DFT results

[PET-MAD-S 1.6 (machine-learned potential)] tetragonal HfS8Ta2Zr (space group No. 89) (remark: without LO-TO splitting): top optical phonon = 411 cm⁻¹
[WC] cubic Ca2F6KRb (space group No. 225), +2% uniaxial strain along [001]: computed smallest direct gap = 6.437 eV
[r²SCAN+D3(BJ)] monoclinic Br4Si (space group No. 14), +1.5% uniaxial strain along [001]: lattice constant a = 10.07 Å, lattice constant b = 6.646 Å, lattice constant c = 10.32 Å, density = 3.427 g/cm³, mean distance to the nearest neighbour = 2.194 Å, shortest distance from Si to its first shell of neighbours = 2.193 Å [observed: Br4Si (P21/c): a = 10.132, b = 6.7, c = 10.239 Å (147 K, synchrotron X-ray powder diffraction, on the paper's own axes); unstrained Br4Si (phase not stated): density 3.292 g/cm³ (194 K, solid)]
[GGA-PBEsol] anti-NiAs-type NNb: lattice constant a = 2.959 Å, lattice constant c = 5.506 Å, density = 8.505 g/cm³, mean distance to the nearest neighbour = 2.194 Å [observed: a = 2.968, c = 5.549 Å (δ', anti-NiAs type, 298 K); NNb (fcc, Fm-3m): density 8.4 g/cm³ (298 K)]
[GGA-PBEsol] WSi (space group Cmmm): density = 12.35 g/cm³, mean distance to the nearest neighbour = 2.537 Å, lattice constant a = 3.226 Å, lattice constant b = 4.510 Å, lattice constant c = 3.917 Å, mean distance from the W site to its 12 nearest neighbours = 2.765 Å
[PBE0@PBE] trigonal S3SeSn2 (space group No. 156), at 2 GPa: computed smallest direct gap = 2.364 eV
[GGA-PBEsol] tetragonal Al2Ru (space group No. 139), +1% uniaxial strain along [100]: lowest optical phonon at the zone centre (negative if imaginary) = 251.0 cm⁻¹
[WC] orthorhombic Mn3Sn2V3 (space group No. 38), +1.6% biaxial strain in the (001) plane: density of states within about 0.2 eV of the Fermi level = 0.844 states/eV per atom, spin polarisation near the Fermi level = 21.75 %, largest spin moment on one atom = 1.433 μB